EuAg$_{12}$Cd$_{5}$Sn$_{5}$SiTe$_{12}$Se$_{12}$ (space group C2); r²SCAN+rVV10 (remark: the magnetic order is undecided); max. atomic moment: 6.80 μ_B; net magnetization: 0.06 T; min(E$_{non}$-FM) − E$_{FM}$: 0.0 meV per magnetic atom
Co$_{31}$Pt$_{9}$Cu$_{6}$Ge$_{2}$ (space group Cm); r2SCAN meta-GGA (remark: the magnetic order is undecided); max. atomic moment: 2.06 μ_B; net magnetization: 1.22 T; magnitude of the spin polarization at the Fermi level: 41 %; min(E$_{non}$-FM) − E$_{FM}$: 1 meV per magnetic atom
Ni$_{31}$MnO$_{32}$ (space group Immm); r²SCAN+U; max. atomic moment: 4.17 μ_B; net magnetization: 0.06 T; min(E$_{non}$-FM) − E$_{FM}$: -107 meV per magnetic atom
Li$_{3}$Co$_{4}$Al$_{5}$ (space group P4/mmm); r2SCAN meta-GGA (remark: the magnetic order is undecided); max. atomic moment: 0.78 μ_B; net magnetization: 0.00 T; magnitude of the spin polarization at the Fermi level: 0.00 %; min(E$_{non}$-FM) − E$_{FM}$: -3 meV per magnetic atom
Ti2MnCu2Cd2 (space group I4/mmm); r2SCAN meta-GGA (remark: the magnetic order is undecided); max. atomic moment: 0.25 μ_B; net magnetization: 0.00 T; magnitude of the spin polarization at the Fermi level: 0.00 %; min(E$_{non}$-FM) − E$_{FM}$: 0.0 meV per magnetic atom
Zr$_{7}$MnPt$_{8}$Sn$_{8}$ (space group F$\bar{4}$3m); r2SCAN meta-GGA; max. atomic moment: 4.18 μ_B; net magnetization: 0.07 T; magnitude of the spin polarization at the Fermi level: 80 %; min(E$_{non}$-FM) − E$_{FM}$: 30 meV per magnetic atom
PaAl$_{2}$ (space group P6/mmm); r2SCAN meta-GGA; max. atomic moment: 0.44 μ_B; net magnetization: 0.00 T; magnitude of the spin polarization at the Fermi level: 0.00 %; min(E$_{non}$-FM) − E$_{FM}$: -4 meV per magnetic atom
L21 Co$_{2}$FeGa; r2SCAN meta-GGA; max. atomic moment: 2.95 μ_B; net magnetization: 1.32 T; magnitude of the spin polarization at the Fermi level: 6 %; min(E$_{non}$-FM) − E$_{FM}$: 149 meV per magnetic atom [measured: saturation moment per atom = 1.292 μB]
Sr$_{7}$Cu$_{16}$CdO$_{24}$ (space group P2/m); r²SCAN+U; max. atomic moment: 0.59 μ_B; net magnetization: 0.00 T
GdCu$_{18}$In$_{9}$Ga$_{8}$O$_{36}$ (space group P$\bar{3}$m1); r²SCANh (remark: the magnetic order is undecided); max. atomic moment: 6.87 μ_B; net magnetization: 0.09 T
NiFeTi$_{2}$O$_{6}$ (space group P$\bar{1}$); r²SCAN+U; max. atomic moment: 3.41 μ_B; net magnetization: 0.00 T; min(E$_{non}$-FM) − E$_{FM}$: -2 meV per magnetic atom
Cu$_{11}$Cd$_{6}$Sn$_{5}$RuSiTe$_{18}$Se$_{6}$ (space group P1); r²SCAN+rVV10; max. atomic moment: 1.66 μ_B; net magnetization: 0.00 T; min(E$_{non}$-FM) − E$_{FM}$: -7 meV per magnetic atom